crystal & symmetry & theory & calculated band gap [eV] & measured \\
\hline
h-ScN & P6$_{3}$/mmc & PBE & 0.41 & ScN (rock salt, Fm-3m): band gap = 1.2 eV (ARPES) \\